DFT results

With PBEsol, we obtain for ScInAl2O6 (space group No. 146) (in the unit cell of ScTiAl2O6) a calculated smallest direct gap of 3.686 eV. With HSE06@PBE, we obtain for SnWO5 (space group No. 26) (ε_[001] = -2%, uniaxial) a calculated smallest direct gap of 3.601 eV. With PBEsol, we obtain for ordered Ba0.5Sr0.5ZrO3 (space group No. 123) a calculated smallest direct gap of 3.263 eV. Calculations on ordered InSb0.25P0.75 (space group No. 215) with HSE06 yield a calculated smallest direct gap of 0.704 eV. Calculations on B4PAs2Sb (space group No. 160) with vdW-DF-cx yield a calculated smallest direct gap of 1.391 eV. Calculations on ordered In0.5Al1.5O3 (space group No. 148) with PBE yield a calculated smallest direct gap of 3.871 eV. With r2SCAN, we obtain for LaScO3 (space group P3m1) a calculated smallest direct gap of 4.077 eV. Measurements on LaScO3 (Pnma) find a band gap of 6.0 eV (onset of optical conductivity). Calculations on ordered Mg0.25Zn0.75S0.5Se0.5 (space group No. 156) (under 2 GPa) with HSE06@PBE yield a calculated smallest direct gap of 2.986 eV. Calculations on ScAlGa2N4 (space group Pm) with PW91 yield a calculated smallest direct gap of 2.629 eV. With HSE06@PBE, we obtain for ordered HTa0.5Nb0.5O3 (space group No. 15) a calculated smallest direct gap of 5.797 eV. With revPBE, we obtain for KScHf2O6 (space group No. 38) (under 10 GPa) a calculated smallest direct gap of 3.757 eV. Calculations on Pb2TiSnO6 (space group No. 107) ((001) in-plane biaxial strain of +1.5%) with r2SCAN yield a calculated smallest direct gap of 2.552 eV. With PBEsol, we obtain for ordered In0.5Ga0.5N (space group No. 8) (ε_[001] = +0.5%, uniaxial) a calculated smallest direct gap of 0.411 eV. As measured, In0.5Ga0.5N (alloy, wurtzite, P63mc) has a band gap of 1.75 eV (film, 295 K, optical absorption). With r2SCAN, we obtain for In2GaPAs2 (space group P3m1) a calculated smallest direct gap of 0.319 eV. Calculations on PbSiO3 (space group Pm-3m) (-0.8% biaxial strain in the (111) plane) with HSE06@PBE yield a calculated smallest direct gap of 4.253 eV. Calculations on Ag3Bi2SbSe6 (space group No. 164) with r2SCAN yield a calculated smallest direct gap of 0.773 eV. With LDA, we obtain for HfWO5 (space group I4mm) a calculated smallest direct gap of 1.406 eV. Calculations on CaCdF4 (space group R-3m) (on the lattice of PbCdF4) with rSCAN yield a calculated smallest direct gap of 4.684 eV. Calculations on GaAlO3 (space group No. 155) (uniaxial [0001] strain of +3.6%, laterally clamped) with HSE06@PBE yield a calculated smallest direct gap of 5.110 eV. In experiments on GaAlO3 (alloy, R-3c), the band gap is 6.45 eV (film, XPS energy-loss onset). Calculations on ordered AlP0.25As0.75 (space group No. 25) (biaxially strained by +3% in the (001) plane, cell otherwise fixed) with PBEsol+D3(BJ) yield a calculated smallest direct gap of 1.209 eV. Calculations on titania (space group No. 137) with MS2 yield a calculated smallest direct gap of 2.989 eV. Measurements on TiO2 (anatase, I41/amd) find a smallest direct gap of 3.5 eV. With HSE06@PBE, we obtain for ordered Ga0.75Al0.25N (space group No. 6) a calculated smallest direct gap of 3.721 eV. Experimentally, Ga0.75Al0.25N (alloy, P63mc) has a band gap of 3.95 eV (film, 106 nm, 300 K, spectroscopic ellipsometry). With LAK, we obtain for ordered Sc0.5Al0.5N (space group No. 166) (biaxially strained by +2% in the (0001) plane, cell otherwise fixed) a calculated smallest direct gap of 2.315 eV. With HSE06@PBE, we obtain for rock-salt sodium bromide (space group No. 225) (under 4.5 GPa) a calculated smallest direct gap of 5.842 eV. As measured, NaBr (NaCl structure, Fm-3m) at ambient pressure has a band gap of 7.5 eV (approximate value). Calculations on zinc-blende aluminum antimonide with GW (G0W0 from PBE) yield a calculated smallest direct gap of 2.165 eV. When it is measured, the smallest direct gap is 2.4 eV (zincblende). With HSE06, we obtain for wurtzite AlN (space group P63mc) a calculated smallest direct gap of 5.731 eV. Experimentally, AlN (P63mc) has a band gap of 6.23 eV (300 K). Calculations on WMoS4 (space group Pm) (+2.25% biaxial strain in the (001) plane) with GW (G0W0 from PBEsol) yield a calculated smallest direct gap of 1.951 eV. Measurements on unstrained WMoS4 (alloy, P63/mmc) find a smallest direct gap of 1.85 eV (photoluminescence). With LDA, we obtain for magnesium iodide (space group No. 166) ((0001) in-plane biaxial strain of -2.4%) a calculated smallest direct gap of 3.493 eV. With LDA, we obtain for Li8HfO6 (space group No. 148) (ε_[0001] = +3%, uniaxial) a calculated smallest direct gap of 5.247 eV. With PBE, we obtain for an atomically thin sheet of SnGePCl (in-plane strain: +0.75%, biaxial) (remark: doubtful: the k-points may have missed a band edge, or a crossing of bands) a calculated smallest direct gap of 1.389 eV. Calculations on wurtzite gallium(III) arsenide with GW (G0W0 from PBE) yield a calculated smallest direct gap of 1.271 eV. As measured, GaAs (cubic, F-43m) has a band gap of 1.4 eV (298 K). With PBE, we obtain for an atomically thin sheet of ordered GaTe0.25S0.25Se0.5 a calculated smallest direct gap of 1.498 eV.